Simulation summary

crystal  space group  functional  result  experiment
C<sub>11</sub>H<sub>9</sub>NO<sub>2</sub>  P-1  r2SCAN+rVV10  mean atoms-in-molecules (AIM) basin volume for C 9.7 Å³; mean atoms-in-molecules (AIM) basin volume for H 6.1 Å³; mean atoms-in-molecules (AIM) basin volume for O 16.5 Å³; mean atoms-in-molecules (AIM) basin volume for N 15.7 Å³  -
CdBeSe2  P-4m2  hybrid DFT (HSE06)  calculated smallest direct gap 2.47 eV; calculated E<sub>g</sub> (with SOC) 2.34 eV; calculated smallest same-k valence-to-conduction gap with SOC 2.34 eV  -
Mg<sub>3</sub>PdAu  Cmcm  DFT (r2SCAN)  reflectivity for light of wavelength 450 nm 67 %; reflectivity for light of wavelength 550 nm 70 %; reflectivity for light of wavelength 633 nm 71 %; reflectivity for light of wavelength 650 nm 72 %  -
Zr<sub>6</sub>Rh<sub>5</sub>Au  Immm  DFT (r2SCAN)  Drude plasma energy ħΩ_p 4.66 eV; RMS Fermi velocity 4.16 ×10⁵ m/s; interconnect figure of merit ρλ 10.1 ×10⁻¹⁶ Ω m²; minimum plasma frequency 4.12 eV; largest principal value of ω<sub>p</sub> 5.54 eV; figure of merit ρλ along the optimal transport axis 7.17 ×10⁻¹⁶ Ω m²  -
SrLaAuSe<sub>2</sub>S  Cmcm  r2SCAN+rVV10  electric field gradient V<sub>zz</sub> at Sr -2.74 ×10²¹ V/m²; η of the EFG at Sr 0.35; modulus of the strontium nuclear quadrupole coupling e²Qq/h 20.2 MHz; position of the highest-frequency peak in the strontium NQR spectrum 3.33 MHz; electric field gradient V<sub>zz</sub> at La 2.34 ×10²¹ V/m²; η of the EFG at La 0.94  -
WFe<sub>2</sub>  Fd-3m  DFT (r2SCAN)  magnitude of the Fe spin magnetic moment with spin-orbit coupling 2.51 Bohr magnetons; total spin mag. moment incl. SO coupling 4.87 μB per formula unit  -
V<sub>4</sub>CrCo  P4/mmm  DFT (r2SCAN)  λ at the reflectance dip 490 nm; reflectance R(λ<sub>dip</sub>) 56 %  -
Pt<sub>3</sub>TeS<sub>8</sub>  R-3m  r2SCAN+rVV10 shifted to the HSE06 gap  calculated absorption onset relative to the band gap 0.06 eV; E<sub>onset</sub> (direct absorption, α = 10/μm) 0.94 eV; absorption coefficient at 589 nm from direct transitions 9.5 per μm; ideal solar cell efficiency η (thickness L = 0.5 μm, direct absorption) 21.8 %  -
Hf<sub>3</sub>Nb<sub>2</sub>Ga<sub>3</sub>  P6<sub>3</sub>/mcm  DFT (r2SCAN)  absorptive part ε<sub>2</sub> of the interband dielectric function averaged from 800 to 2500 nm 31  -
BaCaPtSi3  Fmmm  DFT (r2SCAN)  volume 23.5 A^3/atom  -
La5Ge2Bi2  Cmce  r2SCAN+rVV10  partial DOS of La 5d states at E<sub>F</sub> per eV and La atom 1.11; partial DOS of La 4f states at E<sub>F</sub> per eV and La atom 0.073; partial DOS of Ge 4s states at E<sub>F</sub> per eV and Ge atom 0.004; partial DOS of Ge 4p states at E<sub>F</sub> per eV and Ge atom 0.080; partial DOS of Bi 6s states at E<sub>F</sub> per eV and Bi atom 0.007; partial DOS of Bi 6p states at E<sub>F</sub> per eV and Bi atom 0.083  -
Ca2CoC4  Ibam  DFT (r2SCAN)  Drude plasma energy ħΩ_p 0.87 eV; RMS Fermi velocity 2.06 ×10⁵ m/s; interconnect figure of merit ρλ 143 ×10⁻¹⁶ Ω m²; minimum plasma frequency 0.39 eV; largest principal value of ω<sub>p</sub> 1.37 eV; figure of merit ρλ along the optimal transport axis 60.3 ×10⁻¹⁶ Ω m²  -
orthorhombic Sr<sub>2</sub>Ge  -  hybrid DFT (HSE06)  calculated band-gap energy 0.81 eV  -
12R-K<sub>2</sub>LiAlF<sub>6</sub>  -  DFT (r2SCAN)  energy separation ΔE to the next valence band 0.04 eV  -
Ba<sub>2</sub>Mn<sub>2</sub>AlF<sub>11</sub>  P3<sub>2</sub>  r2SCAN+U  volume 14.2 A^3/atom  -
Al<sub>2</sub>SiO<sub>5</sub>  Pm  r2SCAN shifted to the HSE06 gap  E<sub>onset</sub> (direct absorption, α = 1/μm) 7.09 eV; calculated absorption onset relative to the band gap 0.92 eV; E<sub>onset</sub> (direct absorption, α = 10/μm) 8.45 eV; absorption coefficient at 589 nm from direct transitions 0.00 per μm; ideal solar cell efficiency η (thickness L = 0.5 μm, direct absorption) 0.0 %  -
C<sub>17</sub>H<sub>23</sub>Cl<sub>2</sub>N<sub>3</sub>O<sub>2</sub>Zn  P1  r2SCAN+rVV10 shifted to the HSE06 gap  index of refraction at 589 nm for light polarized 44° from the c-axis 1.59; RI at 589 nm (vibration direction 27° from a) 1.78; principal refractive index at 589 nm (14° from b) 1.85  -
CeCo2Al8  Pbam  DFT (r2SCAN)  volume 16.0 A^3/atom  volume = 16.40 Å³/atom (293 K, diffraction)
Ca<sub>5</sub>Al<sub>2</sub>P<sub>6</sub>  Pbam  r2SCAN + SOC  spin splitting ΔE<sub>VB</sub> 0.00 meV; valence-band spin-splitting coefficient α 0.00 eV Å; SOC-induced conduction-band spin splitting 0.00 meV; spin-splitting coefficient α for conduction electrons 0.00 eV Å  -
MgHgO<sub>2</sub>  C2/c  GW (G0W0@r2SCAN)  calculated band-gap energy 3.71 eV  -
La3Pd3Ge  Imm2  DFT (r2SCAN)  mean atoms-in-molecules (AIM) basin volume for La 23.6 Å³; mean atoms-in-molecules (AIM) basin volume for Pd 26.7 Å³; mean atoms-in-molecules (AIM) basin volume for Ge 22.7 Å³  -
ScNi<sub>2</sub>B<sub>2</sub>  C2/c  DFT (r2SCAN)  d<sub>NN</sub>(B–B) 1.71 Å; minimum Ni–B interatomic distance 1.96 Å; minimum Sc–B interatomic distance 2.58 Å  -
MgZrIr<sub>2</sub>  P4/mmm  DFT (r2SCAN)  partial DOS of Zr 4d states at E<sub>F</sub> per eV and Zr atom 0.14; partial DOS of Ir 5d states at E<sub>F</sub> per eV and Ir atom 0.40  -
GeOSe  Cc  DFT (r2SCAN)  electron DOS mass m<sub>de</sub> 0.44 m_e; effective conduction band density of states (300 K) 7.4e+18 per cm³; energy separation between the two lowest conduction bands 2.15 eV; hole effective mass 1.2 m_e; valence-band density-of-states effective mass 1.2 m_e; valence-band effective DOS at 300 K 3.2e+19 per cm³  -